Calculated properties

In4GaP3Sb2 (R3m), at 4 GPa | GGA-PBEsol | frequency of the lowest Γ-point optical mode (negative values denote imaginary frequencies) 22.25 cm^-1
ordered Mg0.25Cd0.25Zn0.5S (I-42m) | r²SCAN | density ρ 3.788 g/cc | mean NN distance 2.385 Å | lattice parameter a 5.550 Å | lattice parameter c 11.26 Å | average distance from the S site to its 4 nearest neighbors 2.417 Å
Sc2IrNi (Cmmm) | TM | N(E) within ~0.4 eV of E_F 0.535 states/eV per atom
RbCsS (F-43m) | DFT-LDA | hole conductivity effective mass (directional harmonic mean) 1.808 m0
ordered TiRhAs0.5P0.5 (P-4m2) | HLE16 (remark: doubtful) | m_e* 0.63 m0
Hf2TaSe4Te2 (P3m1), -0.5% uniaxial strain parallel to [1-100] | HSEsol+SOC | N(E) within ~0.2 eV of E_F 0.304 states/eV per atom
NbVW (I4mm), lattice parameters set to VCrW values | HSE | frequency of the lowest Γ-point optical mode (negative values denote imaginary frequencies) 219.9 cm^-1
ZrRu4Zn2Ge (P4/mmm) | HSE | N(E) within ~0.2 eV of E_F 0.640 states/eV per atom
2H-BaNiO3 (P63/mmc), +0.75% biaxial strain in the (10-10) plane | r²SCAN | calculated band gap E_g 1.64 eV
ordered Cd0.25Zn0.75O (R-3m), lattice parameters set to MgZn3O4 values | GGA-PBEsol | calculated minimum direct energy gap 0.576 eV; vs expt.: Cd0.25Zn0.75O (alloy, P63mc): band gap 2.46 eV (film, near-band-edge luminescence)
TiSiC2 (P3m1) | GGA-PBEsol (remark: without LO-TO splitting) | highest Γ-point phonon frequency 722 cm^-1
BeGeN2 (I-42d), +1.6% biaxial strain in the (100) plane | HSE | calculated band gap E_g 4.21 eV; vs expt.: unstrained BeGeN2 (Pmc21): band gap 4.9 eV (powder, diffuse reflectance)
NbTi3Sb2P2 (P3m1), +1.5% uniaxial strain parallel to [0001] | TASK | N(E) within ~0.2 eV of E_F 0.396 states/eV per atom
ordered ZnS0.4Se0.6 (Imm2), +1.2% uniaxial strain parallel to [010] | GGA-PBEsol | calculated band gap E_g 1.43 eV; vs expt.: ZnS0.4Se0.6 (alloy, F-43m): band gap 2.83 eV (film, optical transmittance)
LaCuRhGe2 (I-4m2) | PET-OMat-S (machine-learned potential) | compression modulus 99 GPa
ordered PtS1.5Se0.5 (Pm) | HSE | calculated minimum direct energy gap 1.355 eV